1. monoclinic Sc3Te2S (C2/m): r2SCAN+rVV10 atomic volume 22.5 Å^3/atom
2. tetragonal Ce2MgNi2 (P4/mbm): r2SCAN+rVV10 atomic volume 20.0 Å^3/atom
3. orthorhombic HoCoSi2 (Cmcm): r2SCAN meta-GGA atomic volume 15.8 Å^3/atom; vs expt.: volume = 15.36 Å³/atom (diffraction)
4. triclinic Ba4Fe4O11 (P1): r2SCAN meta-GGA atomic volume 13.8 Å^3/atom
5. bixbyite Y2O3, without spin polarization: r2SCAN meta-GGA atomic volume 14.9 Å^3/atom; vs expt.: Y2O3 (Ia-3): volume = 14.87 Å³/atom (diffraction)
6. monoclinic La2Mn2Si2C (C2/m): r2SCAN meta-GGA atomic volume 19.0 Å^3/atom
7. hexagonal Hf3Al3C5 (P63/mmc): GGA-PBEsol atomic volume 11.7 Å^3/atom
8. triclinic Li2Zn5Si5O16 (P1): r2SCAN+U atomic volume 12.1 Å^3/atom